First-principles data

crystal; space group; case; expt.; functional; remark; result
PrFe2C2; I4/mmm; -; -; PET-OMat-S (machine-learned potential); -; E_f -0.24 eV atom⁻¹
Ca2MgMoO6; C2/m; -; -; WC; -; conduction-band effective mass 1.30 m_e
InNiGaF₆; No. 149; -; -; rMS-RPBEl; -; conduction-band effective mass 4.21 m_e
Sc2ZnCoGa4; Amm2; -; -; MACE-MPA-0 (machine-learned potential); -; bulk modulus 94 GPa
C7H5ClO2; P21; -; volume 11.10 Å³/atom (298 K, diffraction); HSE06+D3; -; average volume per atom 10.8 A^3/atom
TiMoCo₃Pt₃; No. 115; -; -; PET-OMat-S (machine-learned potential); -; lowest Γ-point phonon frequency excluding acoustic modes (imaginary reported as negative) 86.28 1/cm
SrMgZnSi2; P42/mmc; -; -; GGA-PBEsol; -; bulk modulus 61 GPa
Sc₄BiSe₃; No. 47; -; -; PBEsol+SOC; doubtful: it includes the strain energy of another functional's geometry; E_f -1.39 eV atom⁻¹
InGa₂NAsP; No. 8; -; -; HSE; doubtful: it includes the strain energy of another functional's geometry; ΔE relative to the Pm ordered structure (67% unlike pairs) 3.567 meV per atom
MoRuIrO₆; No. 164; P-3m1 site ordering, fraction of unlike pairs = 0%; -; LDA; -; magnetic moment 0.20 μ_B/atom
Pb₃CdSe₄; No. 139; -; -; MACE-MPA-0 (machine-learned potential); -; "elastic stiffness constant C44 15.02 GPa; Poisson's ratio (Voigt–Reuss–Hill average) 0.289; longitudinal sound speed in the polycrystalline material 3.102 km/s; isotropic aggregate VS 1.690 km/s; Debye temperature from elastic constants 183.5 K"
Li₄Nb₄SO₇; No. 8; ε_biax = +1.5% in the (001) plane; -; r²SCAN; -; "longest Nb bond length in the first coordination shell 2.441 Å; strain perpendicular to the (001) plane -0.568 %"
NbSn₂S₆; No. 162; -; -; rev-vdW-DF2; -; calculated bandgap 0.00 eV
YAu₃O₆; No. 12; -; -; MACE-MPA-0+D3(BJ) (machine-learned potential); -; "GH 34.48 GPa; polycrystalline Young's modulus (Hill) 93.58 GPa; Poisson's ratio (Voigt–Reuss–Hill average) 0.357; longitudinal sound speed in the polycrystalline material 4.119 km/s; isotropic aggregate VS 1.942 km/s; Debye temperature from elastic constants 269.4 K"
SrFeRhAs₂; No. 5; -; -; PET-OMat-S (machine-learned potential); -; "isotropic aggregate VS 2.180 km/s; Debye temperature from elastic constants 269.8 K"
BeCd₄Se₅; No. 82; -; -; HSE; -; conduction-band effective mass 0.13 m_e
LiLa2RuO6; C2/m; -3.6% biaxial strain in the (001) plane; -; HSE; -; magnetic moment 0.30 μ_B/atom
ZrRhAgSn; No. 216; -; -; LAK; doubtful: the gap is so narrow that the bands may be crossed or inverted; calculated min. direct gap 1.145 eV
FeRhAu; P4/nmm; -; -; PBEsol+SOC; -; calculated bandgap 0.00 eV
HfAg; No. 129; -; -; GGA-PBEsol; -; average volume per atom 18.7 A^3/atom
ordered AuBr₀.₅I₀.₅; -; two-dimensional (2D) nanosheet; -; r²SCAN; doubtful; mean nearest-neighbour distance 2.777 Å
MgPd₄Ag₄; No. 139; -; -; PET-OMat-S (machine-learned potential); -; E_f -0.21 eV atom⁻¹
FeCo₄Ni₈; No. 12; 2 GPa; -; HSE; -; calculated bandgap 0.00 eV
Hf₄MoGa; No. 124; using the Hf₄FeGa cell parameters; -; r²SCAN; -; density of states within about 0.4 eV of the Fermi energy 0.922 states/eV per atom
TaAgGa₂; No. 123; -; -; PET-OMat-S (machine-learned potential); -; E_f -0.03 eV atom⁻¹
C₂H₃AgClN; No. 11; 3 GPa; -; rev-vdW-DF2; doubtful; hole eff. mass (directional harmonic avg.) 1.696 m_e
ordered GeS₀.₂₅Se₀.₇₅; No. 65; -; -; PET-OMat-S (machine-learned potential); -; E_f -0.20 eV atom⁻¹
Y₃Mg₄Al₂; No. 12; -; -; optPBE-vdW; -; density of states within about 0.2 eV of the Fermi energy 0.629 states/eV per atom
MgCu₅S₅Se; No. 156; ε_biax = -0.75% in the (0001) plane; -; r²SCAN; -; "density of states within about 0.4 eV of the Fermi energy 0.663 states/eV per atom; E_strain 0.810 meV per atom; average in-plane stress (σxx + σyy)/2 (tensile > 0) -0.889 GPa"
silicon (Si); No. 12; ε_biax = +3.6% in the (010) plane; -; GGA-PBEsol; -; lowest Γ-point phonon frequency excluding acoustic modes (imaginary reported as negative) 89.20 1/cm
aluminum telluride (Al₂Te₃); No. 44; using the Ga₂Te₃ cell parameters; -; r²SCAN; -; bulk modulus 28 GPa
Co₄NiCu₃; No. 166; -; -; GGA-PBEsol; -; "density of states within about 0.2 eV of the Fermi energy 1.067 states/eV per atom; near-EF spin polarization -71.79 %; maximum local spin moment 1.607 μB"